Computed values

formula	functional	calculated Eg (direct) [eV]	experiment
rock-salt sodium iodide	revTPSS	3.975	band gap 5.9 eV (at an uncertain temperature)